α-trisilicon tetranitride, -0.5% biaxial strain in the (11-20) plane; MACE-MPA-0 (machine-learned potential); V/N: 10.6 Å3/atom; vs experiment: unstrained Si3N4 (P31c): volume = 10.49 Å³/atom (diffraction)